Calculated properties

TiNbO4 (space group I-4m2) by DFT-r2SCAN -> atomic volume 12.4 Å^3/atom
Sn3S5Te (space group P31m) by PET-MAD-S 1.6+D3(BJ) (machine-learned potential) -> atomic volume 25.0 Å^3/atom
carbon ditelluride (CTe2) (space group R-3c), pressure: 1 GPa by HSE06+D3 -> atomic volume 32.5 Å^3/atom
Li2Ta2SeTe3 (space group P3m1), pressure: 1 GPa by DFT-PBEsol -> atomic volume 20.5 Å^3/atom
SbS (space group P-3m1) by rVV10 -> atomic volume 26.5 Å^3/atom
Ba5P2OSe (space group P4/mmm) by MS1 -> atomic volume 34.0 Å^3/atom
Ca2CdO3 (space group P-3m1) by DFT-HSE06 -> atomic volume 13.6 Å^3/atom
tetragonal β-bismuth oxide by DFT-r2SCAN -> atomic volume 17.3 Å^3/atom [measured: volume 16.88 Å³/atom (diffraction)]